| Formula | Symmetry | Case | Functional | Remark | Result | expt. |
|---|---|---|---|---|---|---|
| CdBe3Se2Te2 | Pm | - | PET-OMAD-S (machine-learned potential) | - | shear modulus (Hill average) 29.20 GPa; Young's modulus (Hill average) 75.30 GPa | - |
| BiIn3O6 | R3 | - | SevenNet-0+D3(BJ) (machine-learned potential) | - | shear modulus (Hill average) 46.77 GPa; Young's modulus (Hill average) 125.8 GPa; elastic constant C11 232.4 GPa; elastic constant C12 137.1 GPa; elastic constant C13 97.22 GPa; elastic constant C33 148.6 GPa | - |
| wurtzite GaP | P63mc | - | PBEsol | - | shear modulus (Hill average) 52.31 GPa; Young's modulus (Hill average) 130.2 GPa; elastic constant C11 161.4 GPa; elastic constant C12 53.93 GPa; elastic constant C13 36.40 GPa | GaP (F-43m): shear modulus = 56.5 GPa, Young's modulus = 139 GPa (polycrystal, 298 K) |
| RuPdGeSi | Pmn21 | - | SevenNet-0 (machine-learned potential) | - | shear modulus (Hill average) 37.79 GPa; Young's modulus (Hill average) 104.6 GPa; Poisson's ratio (Hill average) 0.384; longitudinal speed of sound in a polycrystal 4.858 km/s; transverse speed of sound in a polycrystal 2.108 km/s; elastic Debye temperature 287.2 K | - |
| WTiO₅ | #31 | - | MACE-MPA-0 (machine-learned potential) | - | shear modulus (Hill average) 59.47 GPa; Young's modulus (Hill average) 157.1 GPa; Poisson's ratio (Hill average) 0.321; longitudinal speed of sound in a polycrystal 6.469 km/s; transverse speed of sound in a polycrystal 3.321 km/s; elastic Debye temperature 462.6 K | - |
| MgHfCs₂Br₆ | #164 | - | PET-OMat-S (machine-learned potential) | - | shear modulus (Hill average) 3.59 GPa; Young's modulus (Hill average) 9.81 GPa; elastic constant C11 15.15 GPa; elastic constant C12 7.80 GPa; elastic constant C13 8.98 GPa; elastic constant C33 39.05 GPa | - |
| Fe2Ir3PdNi2 | Pmm2 | - | PET-OMat-S (machine-learned potential) | not the ground state | shear modulus (Hill average) 107.8 GPa; Young's modulus (Hill average) 267.2 GPa; Poisson's ratio (Hill average) 0.239; longitudinal speed of sound in a polycrystal 4.665 km/s; transverse speed of sound in a polycrystal 2.731 km/s; elastic Debye temperature 382.4 K | - |
| Fe₂LaCaO₆ | #225 | - | MACE-MPA-0 (machine-learned potential) | - | shear modulus (Hill average) 83.45 GPa; Young's modulus (Hill average) 213.2 GPa; elastic constant C11 260.8 GPa; elastic constant C12 109.2 GPa; elastic constant C44 88.98 GPa; Poisson's ratio (Hill average) 0.278 | - |
| cesium tin triiodide | #221 | at the lattice parameters of CsSnBr₃ | PBEsol+D3(BJ) | - | shear modulus (Hill average) 13.62 GPa; Young's modulus (Hill average) 36.95 GPa; elastic constant C11 96.24 GPa; elastic constant C12 16.24 GPa; elastic constant C44 5.27 GPa; Poisson's ratio (Hill average) 0.356 | - |
| calcia | - | - | rigid-ion Morse (force field) | - | shear modulus (Hill average) 65.90 GPa; Young's modulus (Hill average) 167.1 GPa; elastic constant C11 269.2 GPa; elastic constant C12 45.59 GPa; elastic constant C44 45.59 GPa; Poisson's ratio (Hill average) 0.268 | shear modulus = 76.1 GPa (lime, ultrasonic), Young's modulus = 181 GPa (polycrystal, 273 K), C11 = 223 GPa (NaCl type, single crystal, 298 K), C12 = 60 GPa, C44 = 80.03 GPa (single crystal, 300 K, resonant ultrasound spectroscopy), Poisson's ratio = 0.21 (lime) |
| ordered Al₀.₅In₀.₅ | #166 | - | PET-OMat-S (machine-learned potential) | doubtful: it relaxed to a cell whose proportions differ from the given one's by over 8% | shear modulus (Hill average) 6.75 GPa; Young's modulus (Hill average) 19.31 GPa; energy relative to the P4/mmm structure 11.25 meV/atom; Poisson's ratio (Hill average) 0.430; longitudinal speed of sound in a polycrystal 3.210 km/s; transverse speed of sound in a polycrystal 1.127 km/s | - |
| ZrSn3S8 | P-3m1 | on the lattice of ZrSn3Se8 | rVV10 | - | shear modulus (Hill average) 12.17 GPa; Young's modulus (Hill average) 27.90 GPa; elastic constant C11 76.33 GPa; elastic constant C12 15.62 GPa; elastic constant C13 0.61 GPa | - |
| La₂PN | #123 | - | MACE-MPA-0 (machine-learned potential) | - | shear modulus (Hill average) 52.15 GPa; Young's modulus (Hill average) 130.0 GPa; elastic constant C11 158.5 GPa; elastic constant C12 68.01 GPa; elastic constant C13 38.09 GPa; elastic constant C33 165.7 GPa | - |
| LiPTeO6 | Imma | - | PBEsol | - | shear modulus (Hill average) 110.4 GPa; Young's modulus (Hill average) 265.3 GPa; Poisson's ratio (Hill average) 0.202; longitudinal speed of sound in a polycrystal 8.426 km/s; transverse speed of sound in a polycrystal 5.149 km/s | - |
| rutile-type nickel difluoride | - | - | PBE | - | shear modulus (Hill average) 40.60 GPa; Young's modulus (Hill average) 108.2 GPa; largest spin moment on one atom 1.608 μB; Poisson's ratio (Hill average) 0.333; longitudinal speed of sound in a polycrystal 5.902 km/s | shear modulus = 45.2 GPa (single crystal, Voigt-Reuss-Hill average of measured single-crystal constants), ordered moment = 2 μB (rutile, for Ni), Poisson's ratio = 0.331 (rutile, 300 K, Hill average from single-crystal elastic constants, ultrasonic pulse), longitudinal speed of sound = 6.147 km/s (rutile, 300 K, isotropic Hill average from single-crystal elastic constants, ultrasonic pulse) |
| TiSnPb₂O₆ | #99 | - | MACE-MPA-0 (machine-learned potential) | - | shear modulus (Hill average) 31.40 GPa; Young's modulus (Hill average) 82.77 GPa; elastic constant C11 166.4 GPa; elastic constant C12 84.49 GPa; elastic constant C13 50.44 GPa; elastic constant C33 69.68 GPa | - |
| GaAlSc₂Sb₄ | #123 | - | PET-MAD-S 1.6 (machine-learned potential) | - | shear modulus (Hill average) 24.22 GPa; Young's modulus (Hill average) 64.53 GPa; elastic constant C11 99.95 GPa; elastic constant C12 58.37 GPa; elastic constant C13 31.24 GPa; elastic constant C33 134.5 GPa | - |
| Al₅PtCo | #8 | - | MACE-MPA-0 (machine-learned potential) | - | shear modulus (Hill average) 40.23 GPa; Young's modulus (Hill average) 108.4 GPa; Poisson's ratio (Hill average) 0.347; longitudinal speed of sound in a polycrystal 5.198 km/s; transverse speed of sound in a polycrystal 2.514 km/s; elastic Debye temperature 345.0 K | - |
| Mg₂KRbF₆ | #225 | - | PBE | - | shear modulus (Hill average) 42.10 GPa; Young's modulus (Hill average) 104.1 GPa; elastic constant C11 115.7 GPa; elastic constant C12 40.64 GPa; elastic constant C44 45.45 GPa | - |
| magnesia | #136 | at the lattice parameters of ZnO | r2SCAN | - | shear modulus (Hill average) 41.25 GPa; Young's modulus (Hill average) 110.8 GPa; elastic constant C11 135.2 GPa; elastic constant C12 101.3 GPa; elastic constant C13 97.95 GPa | MgO (periclase, Fm-3m): shear modulus = 131 GPa (298 K, isotropic aggregate (VRH)); unstrained MgO (phase not stated): Young's modulus = 316 GPa (ceramic, 298 K, dense, single-phase) |
| SnGePbSiO₈ | #44 | - | SevenNet-l3i5 (machine-learned potential) | - | shear modulus (Hill average) 88.84 GPa; Young's modulus (Hill average) 228.5 GPa; Poisson's ratio (Hill average) 0.286; longitudinal speed of sound in a polycrystal 6.545 km/s; transverse speed of sound in a polycrystal 3.582 km/s; elastic Debye temperature 533.3 K | - |
| AlScY₆N₈ | #12 | - | PET-MAD-S 1.6+D3(BJ) (machine-learned potential) | - | shear modulus (Hill average) 109.1 GPa; Young's modulus (Hill average) 267.9 GPa; Poisson's ratio (Hill average) 0.227; longitudinal speed of sound in a polycrystal 7.451 km/s; transverse speed of sound in a polycrystal 4.426 km/s; elastic Debye temperature 614.8 K | - |
| ordered Hf₀.₇₅Zr₀.₂₅N | #221 | - | PET-OMat-S (machine-learned potential) | - | shear modulus (Hill average) 133.8 GPa; Young's modulus (Hill average) 340.9 GPa; elastic constant C11 513.3 GPa; elastic constant C12 120.9 GPa; elastic constant C44 103.1 GPa; Poisson's ratio (Hill average) 0.274 | - |
| ZnCa₂O₂Cl₂ | #139 | - | SevenNet-0 (machine-learned potential) | - | shear modulus (Hill average) 31.68 GPa; Young's modulus (Hill average) 81.34 GPa; elastic constant C11 142.0 GPa; elastic constant C12 84.14 GPa; elastic constant C13 33.87 GPa; elastic constant C33 59.86 GPa | - |
| Sn₂Ni₃Au₂ | #8 | - | PET-OMat-S (machine-learned potential) | - | shear modulus (Hill average) 27.06 GPa; Young's modulus (Hill average) 75.25 GPa; Poisson's ratio (Hill average) 0.391; longitudinal speed of sound in a polycrystal 3.646 km/s; transverse speed of sound in a polycrystal 1.544 km/s; elastic Debye temperature 202.6 K | - |
| PtSnS₂Se₂ | #10 | - | optB88-vdW | - | shear modulus (Hill average) 24.37 GPa; Young's modulus (Hill average) 61.04 GPa; Poisson's ratio (Hill average) 0.253 | - |
| GaInCu₂O₄ | #164 | - | PBE | - | shear modulus (Hill average) 41.62 GPa; Young's modulus (Hill average) 112.8 GPa; elastic constant C11 171.2 GPa; elastic constant C12 77.87 GPa; elastic constant C13 94.38 GPa | - |
| Mo₂W₂TaC₅ | #156 | P3m1-ordered, unlike-pair fraction 7% | PET-MAD-S 1.6 (machine-learned potential) | - | shear modulus (Hill average) 198.6 GPa; Young's modulus (Hill average) 485.8 GPa; elastic constant C11 556.5 GPa; elastic constant C12 152.5 GPa; elastic constant C13 136.2 GPa; elastic constant C33 671.7 GPa | - |
| Cd₆S₅Se | #156 | - | Stillinger-Weber (force field) | - | shear modulus (Hill average) 39.60 GPa; Young's modulus (Hill average) 97.30 GPa; elastic constant C11 114.6 GPa; elastic constant C12 34.53 GPa; elastic constant C13 30.09 GPa; elastic constant C33 119.1 GPa | - |
| MoSTe | #160 | - | PBE+D3(BJ) | - | shear modulus (Hill average) 40.47 GPa; Young's modulus (Hill average) 99.02 GPa; elastic constant C11 180.3 GPa; elastic constant C12 42.21 GPa; elastic constant C13 21.81 GPa | - |
| PbHfSr₂O₆ | #123 | - | PET-OMat-S (machine-learned potential) | - | shear modulus (Hill average) 73.49 GPa; Young's modulus (Hill average) 186.2 GPa; elastic constant C11 271.3 GPa; elastic constant C12 62.97 GPa; elastic constant C13 66.66 GPa; elastic constant C33 263.2 GPa | - |
| Ni₉PdFe₂ | #65 | - | MACE-MPA-0 (machine-learned potential) | - | shear modulus (Hill average) 90.38 GPa; Young's modulus (Hill average) 236.0 GPa; Poisson's ratio (Hill average) 0.305; longitudinal speed of sound in a polycrystal 5.994 km/s; transverse speed of sound in a polycrystal 3.172 km/s; elastic Debye temperature 467.7 K | - |